Computed values

O4TaW (P-421m)
functional: GGA-PBEsol
enthalpy of formation: -2.33 eV per atom

B20 CoSi
functional: WC
enthalpy of formation: -0.67 eV per atom
measured: formation enthalpy -100 kJ/mol (298 K)

CaO2Pb (Pmma)
functional: MACE-MPA-0 (machine-learned potential)
enthalpy of formation: -2.04 eV per atom

Cu2GaInO4 (P-3m1)
functional: DFT-LDA
enthalpy of formation: -1.36 eV per atom

CdMgS2 (P3m1)
functional: PET-MAD-S 1.6 (machine-learned potential)
enthalpy of formation: -1.25 eV per atom

GeMoSi3Ta (P4mm)
functional: PET-OMat-S (machine-learned potential)
enthalpy of formation: -0.35 eV per atom

Cd6S5Se (P3m1)
functional: GGA-PBE
enthalpy of formation: -0.65 eV per atom

Al2AsN (P3m1)
functional: PBE+D3(BJ)
remark: doubtful: it relaxed to a cell whose proportions differ from the given one's by over 8%
enthalpy of formation: -0.36 eV per atom

PtS2 (P-3m1)
functional: rev-vdW-DF2
enthalpy of formation: -0.53 eV per atom
measured: formation enthalpy -26.64 kcal/mol (298 K)

WMoC2 (Pmm2)
functional: GGA-PBEsol
enthalpy of formation: -0.23 eV per atom

C4NbTaVZr (R3m)
functional: r²SCAN+D3(BJ)-ATM+SOC
remark: doubtful: it includes the strain energy of another functional's geometry
enthalpy of formation: -0.74 eV per atom

CuPS2 (Amm2)
functional: GGA-PBEsol
enthalpy of formation: 0.08 eV per atom

NiZn2O3 (Cm)
functional: GGA-PBEsol
remark: not the ground state
enthalpy of formation: -1.09 eV per atom

Ga2Ge4O11 (P-1)
functional: DFT-LDA
remark: doubtful: it includes the strain energy of another functional's geometry
enthalpy of formation: -1.90 eV per atom

HfTiGe2 (Pmma)
functional: GGA-PBE
enthalpy of formation: -0.45 eV per atom

AlCHfNb (P-3m1)
functional: GGA-PBEsol
enthalpy of formation: -0.66 eV per atom

paraelectric LiNbO3 (R-3c)
functional: GGA-PBE
enthalpy of formation: -2.53 eV per atom
measured: LiNbO3 (rhombohedral, R3c): formation enthalpy -1342 kJ/mol (powder, 298 K, oxide melt solution calorimetry with thermochemical cycle)

Zn5S4Se (Cm)
functional: MACE-MPA-0 (machine-learned potential)
enthalpy of formation: -0.79 eV per atom

MoSi6TiW (Fmm2)
functional: rev-vdW-DF2
enthalpy of formation: -0.38 eV per atom

Ge2SSe3 (P-3m1)
functional: PBE+D3(BJ)
enthalpy of formation: -0.19 eV per atom

InLi2O4Rh (P-3m1)
functional: MACE-MPA-0 (machine-learned potential)
enthalpy of formation: -1.47 eV per atom

Mg6AuCu (P4/mmm)
functional: PET-OMat-S (machine-learned potential)
enthalpy of formation: -0.16 eV per atom

fluorite-type Cl2Sr (Fm-3m)
functional: SevenNet-0 (machine-learned potential)
enthalpy of formation: -2.58 eV per atom
measured: formation enthalpy -828.7 kJ/mol, or -2.863 eV/atom (298 K, experimental value from the JANAF tables)

CdFeNb2O7 (Ima2)
functional: PBE+U
enthalpy of formation: -2.43 eV per atom

FeNi3 (C2/m)
functional: PET-OMat-S (machine-learned potential)
enthalpy of formation: -0.04 eV per atom

Na3Nb2O9Ta (Amm2)
functional: DFT-LDA
enthalpy of formation: -2.95 eV per atom

Al4SSe3 (Cm)
functional: DFT-LDA
enthalpy of formation: -0.78 eV per atom

Hg8S3Se3Te2 (P3m1)
functional: PET-OMat-S (machine-learned potential)
enthalpy of formation: -0.14 eV per atom

N4NbZr3 (Cmmm)
functional: optB88-vdW
remark: doubtful: it includes the strain energy of another functional's geometry
enthalpy of formation: -1.76 eV per atom

Ag2AuSn (Pmmn)
functional: GGA-PBEsol
enthalpy of formation: -0.09 eV per atom

BaFe2I2P2 (Immm), spins ferromagnetic
functional: r²SCAN
remark: doubtful: it includes the strain energy of another functional's geometry
enthalpy of formation: -0.39 eV per atom

Ga3Al4PAs6 (Cm)
functional: WC
remark: doubtful: it includes the strain energy of another functional's geometry
enthalpy of formation: -0.40 eV per atom